Simulation summary

* ScZr5 in Cm: DFT (PBEsol) density of states within about 0.2 eV of the Fermi level 0.779 states/eV per atom, shear modulus (Hill average) 43.86 GPa, Young's modulus (Hill average) 113.5 GPa, Poisson's ratio (Hill average) 0.294, longitudinal speed of sound in a polycrystal 4.938 km/s, transverse speed of sound in a polycrystal 2.667 km/s
* Cu2Au8Mn in C2/m, #12: r2SCAN meta-GGA density of states within about 0.4 eV of the Fermi level 0.289 states/eV per atom, spin polarisation near the Fermi level -3.83 %, largest spin moment on one atom 4.374 μB
* Pd3IrY2 in R-3m, #166: r2SCAN meta-GGA formation energy -0.8 eV per atom
* TiMoMn4 in F-43m, +1.6% biaxial strain in the (001) plane, other dimensions held: MACE-MPA-0 (machine-learned potential) energy relative to the unstrained cell 8.062 meV/atom, mean in-plane stress, positive in tension 6.170 GPa
* C17H22B10 in P-1, #2, under 2 GPa pressure: r²SCAN+D3(BJ) lattice constant a 6.474 Å, lattice constant b 11.37 Å, lattice constant c 12.01 Å, density 1.403 g/cm³, mean distance to the nearest neighbour 1.162 Å, shortest distance from H to its first shell of neighbours 1.076 Å [experimental value: C17H22B10 (P-1): a = 6.971, b = 11.76, c = 12.98 Å (single crystal, 293 K, single-crystal X-ray diffraction, on the paper's own axes)]
* AlCu6Ti5 in Immm, #71, biaxially strained by +1.6% in the (010) plane, cell otherwise fixed: EAM (force field) (remark: doubtful: it relaxed to a cell whose proportions differ from the given one's by over 8%) energy relative to the unstrained cell 4.578 meV/atom, mean in-plane stress, positive in tension 3.035 GPa
* C8H6Cl4 in P-1: SevenNet-0+D3(BJ) (machine-learned potential) volume 12 Å³ per atom
* Na3Ba3As2Bi in P-62m, #189, under 1.5 GPa pressure: DFT (PBEsol) volume 30 Å³ per atom
* Zn2SSe in Cm, -0.5% uniaxial strain along [100]: DFT (PBEsol) volume 21 Å³ per atom
* MnV2Na3O6 in P-1, #2: PBE+U largest spin moment on one atom 3.950 μB
* PtCo2Mo in I4/mmm, #139, under 5 GPa pressure: optB88-vdW net magnetic moment 0.0 μB per atom
* CuNCO in P21/m, #11: r²SCAN+D3(BJ) (remark: doubtful) hole mass (harmonic mean over directions) 1.566 m_e
* gamma-MnS, under 6 GPa pressure: r2SCAN meta-GGA (remark: not the ground state) net magnetic moment 1.1 μB per atom
* NbF5 in P4/n, #85, under 6 GPa pressure: HSE06+D3 mean electron effective mass 2.35 electron masses
* AlPd2Pt in Fmmm, #69: r2SCAN meta-GGA volume 15 Å³ per atom
* Hg4Au3AgS4 in P-1, #2: HSE06 hybrid DFT calculated band gap 2.0 eV